[r²SCAN] BaPt (P63/mmc): atomic volume = 30.5 A^3/atom [measured: volume 30.01 Å³/atom (293 K, diffraction)]
[r2SCAN+rVV10] SnTl2Br6 (Fm-3m): atomic volume = 31.2 A^3/atom
[r2SCAN+rVV10] MgCs2I2Br2 (Pnma): atomic volume = 43.0 A^3/atom
[r²SCAN] Hf2GeSb3 (P-4m2): atomic volume = 22.3 A^3/atom
[PBE+D3] GaSbTe3 (R3m): atomic volume = 28.6 A^3/atom
[r²SCAN] TcCuO4 (R3): atomic volume = 20.7 A^3/atom
[r2SCAN+rVV10] Ca2Ba2P2O (I4/mmm): atomic volume = 25.4 A^3/atom
[r²SCAN] Mn3Rh4Sb (I4/mmm): atomic volume = 14.7 A^3/atom
[r²SCAN] NiLu2BaO5 (Immm): atomic volume = 13.1 A^3/atom [measured: NiLu2BaO5 (Pnma): volume 13.13 Å³/atom (diffraction)]
[r²SCAN] FeMnRb2S4 (C2): atomic volume = 27.5 A^3/atom
[r2SCAN+rVV10] Ba2ZnSb2 (Ibam): atomic volume = 35.5 A^3/atom [measured: volume 35.37 Å³/atom (200 K, diffraction)]
[GGA-PBE] MnP-type iridium monosilicide: atomic volume = 14.4 A^3/atom [measured: volume 13.99 Å³/atom (diffraction)]
[r2SCAN+rVV10] In2ZnBr4 (P21): atomic volume = 31.5 A^3/atom
[r²SCAN] lithium tetracyanoborate (P-43m): atomic volume = 16.6 A^3/atom
[GGA-PBE] BiK3O4 (P-1): atomic volume = 19.9 A^3/atom [measured: volume 18.71 Å³/atom (diffraction)]
[r2SCAN+U] Co4Ca4O9 (P2/m): atomic volume = 12.8 A^3/atom